Computed values

AlBNP (P3m1) by DFT (PBEsol) => E_f -0.82 eV atom⁻¹
Zr3WMo2N6 (No. 156) by PET-MAD-S 1.6 (machine-learned potential) => average volume per atom 11.2 Å³/atom
Y3Sc3InN7 (No. 160) by PET-OMat-S (machine-learned potential) => average volume per atom 13.1 Å³/atom
Nb3VSe4Te4 (No. 156) by PBE+D3(BJ) => calculated VBM–CBM gap 0.00 eV
Bi2FeGaO6 (No. 146) by DFT (PBE) => average volume per atom 12.9 Å³/atom
rock-salt InN (Fm-3m) by MACE-MPA-0 (machine-learned potential) (remark: without LO-TO splitting) => highest optical phonon frequency at Γ 212 cm⁻¹ [expt.: InN (F-43m): highest zone-centre phonon 457 cm⁻¹ (film, Raman scattering)]
LaNi2As2 (P4/nmm) by PET-OMat-S (machine-learned potential) => average volume per atom 17.2 Å³/atom
AlNbO4 (No. 115), at 5 GPa by DFT (PBEsol) (remark: doubtful) => directional harmonic mean hole mass ⟨1/m_h*⟩⁻¹ 1.054 mₑ
Zn2Cd2O3S (No. 123) by DFT (PBE) => calculated VBM–CBM gap 0.00 eV
MnPdCo2Ni4 (No. 25) by DFT (PBEsol) => E_f 0.03 eV atom⁻¹
otavite (CdCO3) by DFT (PBE) => lattice constant a 5.013 Å, c-axis lattice parameter 16.63 Å, calculated density 4.746 g cm⁻³, mean nearest-neighbour distance 1.507 Å [expt.: a = 4.92, c = 16.295 Å (powder XRD), density 4.96 g/cm³]
Li2ZrTeO6 (No. 146) by hybrid DFT (HSE06) => calculated VBM–CBM gap 4.76 eV [expt.: band gap 4.06 eV]
WCrSe6 (No. 123) by DFT (PBE) (remark: doubtful) => net magnetic moment μ 0.26 μB/atom
CrS2 (P-3m1), +2.4% uniaxial strain along [1-100], other dimensions held by rev-vdW-DF2 => mean nearest-neighbour distance 2.345 Å, shortest Cr–neighbor distance in the first coordination shell 2.345 Å, longest Cr–X distance (X = first-shell neighbor) 2.358 Å
ordered PtS0.25Se0.25Te1.5 (No. 6) by rev-vdW-DF2 => average of the 6 shortest interatomic distances from the Pt site 2.707 Å
PbHfH6 (No. 166) by DFT (PBE) => calculated density 8.868 g cm⁻³, mean nearest-neighbour distance 2.043 Å, lattice constant a 3.285 Å, c-axis lattice parameter 23.55 Å, average of the 14 shortest interatomic distances from the Pb site 2.981 Å